| formula | symmetry | case | method | result | measured |
|---|---|---|---|---|---|
| SbBN2 | Amm2 | - | rev-vdW-DF2 | V/N 13 Å³ per atom | - |
| PbTiO2S | P4/mmm | P = 2.5 GPa | HSE06 | calculated E_gap 0.7 eV | - |
| CdCl2 | R-3m | biaxially strained by +1% in the (0001) plane | PBE+D3(BJ) | lattice parameter a 3.895 angstrom; cell parameter along the c axis 17.40 angstrom; ρ 3.994 g/cm^3; mean nearest-neighbor separation 2.660 angstrom; shortest center-to-vertex distance in the Cd coordination polyhedron 2.660 angstrom; distance from cadmium to the furthest atom in its first coordination sphere 2.660 angstrom | unstrained CdCl2 (R-3m): density 4.047 g/cm³ (298 K, specific gravity); unstrained CdCl2 (hexagonal, R-3m): a = 3.854, c = 17.46 Å |
| Bi2RuTiO6 | P4/mmm | - | PBEsol | DOS near EF (about ±0.2 eV) 0.466 states/eV per atom; spin polarization near the Fermi level -13.52 %; max. atomic spin moment ms 0.381 μ_B | - |
| MoP | P-6m2 | +2% biaxial strain in the (0001) plane | SevenNet-0 (machine-learned potential) | total energy per atom referenced to zero strain 7.518 meV atom⁻¹; average of the two in-plane principal stresses (tension taken as positive) 4.078 GPa | - |
| ScNbN2O | Cmmm | uniaxial ε_[010] = +2%, ε⊥ = 0 | PBE | mean nearest-neighbor separation 1.973 angstrom; shortest center-to-vertex distance in the Sc coordination polyhedron 1.888 angstrom; distance from scandium to the furthest atom in its first coordination sphere 1.888 angstrom | - |
| LiCaMg2 | P4/mmm | biaxially strained by +3.6% in the (001) plane | SCAN | DOS near EF (about ±0.2 eV) 0.537 states/eV per atom; average of the two in-plane principal stresses (tension taken as positive) 1.345 GPa | - |
| SrNiSi2O6 | C2/c | - | PBEsol | max. atomic spin moment ms 1.650 μ_B | - |
| vacancy-ordered double perovskite Cs2WCl6 | Fm-3m | - | HSE03 | calculated E_gap 0.0 eV | - |
| NaAg3Li4S4 | P-43m | - | PBE | V/N 19 Å³ per atom | - |
| ZrSiO4 | Pmc21 | - | PBEsol | enthalpy of formation -3.1 eV per atom | ZrSiO4 (I41/amd): formation enthalpy -2035 kJ/mol (powder, 298 K, oxide melt solution calorimetry) |
| GeSiCSn | P3m1 | biaxially strained by -3% in the (0001) plane | optB88-vdW | DOS near EF (about ±0.2 eV) 0.063 states/eV per atom; total energy per atom referenced to zero strain 25.97 meV atom⁻¹; average of the two in-plane principal stresses (tension taken as positive) -7.577 GPa | - |